First-principles data

Measurements on unstrained SiC (cubic, F-43m) find a smallest direct gap of 6.0 eV (300 K). According to GW (G0W0@LDA), 3C-silicon carbide in F-43m, no. 216 (uniaxial [001] strain of -1%) has a computed direct gap Eg,dir of 5.670 eV. At the GW (G0W0@PBE) level, antifluorite lithium telluride shows a computed direct gap Eg,dir of 4.535 eV. According to HSE06@PBE, K2Se in Fm-3m (on the lattice of K2Te) has a computed direct gap Eg,dir of 2.642 eV. At the PBE0@PBE level, GaBP2 in R3m, no. 160 (+3% (0001) biaxial strain) shows a computed direct gap Eg,dir of 2.440 eV. Experiment gives unstrained ZnGeN2 (orthorhombic, Pna21) a band gap of 3.3 eV. According to PBEsol, ZnGeN2 (zinc germanium nitride) in R-3m, no. 166 ((0001) biaxial strain, ε∥ = +1%, ε⊥ = 0) has a computed direct gap Eg,dir of 0.966 eV. According to PBE0@PBE, indium gallium aluminum arsenide (InGa2AlAs4) in I-42m, no. 121 has a computed direct gap Eg,dir of 1.816 eV. According to GW (G0W0@PBEsol), O3-ScNaO2 in R-3m, no. 166 (pressurized to 2 GPa) has a computed direct gap Eg,dir of 7.200 eV. Experiment gives unstrained Si (diamond, Fd-3m) a smallest direct gap of 3.4 eV (approximate). According to GW (G0W0@PBE), hexagonal diamond silicon in P63/mmc, no. 194 (uniaxial [11-20] strain of +1.5%) has a computed direct gap Eg,dir of 1.452 eV. At the GW (G0W0@PBE) level, 3R-copper aluminum oxide (pressurized to 8 GPa) shows a computed direct gap Eg,dir of 3.473 eV. At the PBEsol level, ZrGeC2 in P3m1, no. 156 (lattice parameters set to ZrSiC2 values) shows a computed direct gap Eg,dir of 1.137 eV. Experimentally, unstrained ZnO (zinc blende, F-43m) has a band gap of 3.27 eV. According to r2SCAN+rVV10, zinc-blende ZnO (+1.5% (001) biaxial strain) has a computed direct gap Eg,dir of 1.006 eV. As measured, unstrained AlP (F-43m) has a smallest direct gap of 3.62 eV (experimental value from Madelung's handbook). According to HSE06, B3 aluminum phosphide (-3% (001) biaxial strain) has a computed direct gap Eg,dir of 4.233 eV.